First-principles data

At the PBEsol level, FePt (#44) shows a net magnetic moment of 1.58 μB/atom. Experiment gives FePt (P4/mmm) a saturation moment per atom of 1.7 μB (magnetization).
According to PBE, Fe7Pt8Ni (#65) has a net magnetic moment of 1.48 μB/atom.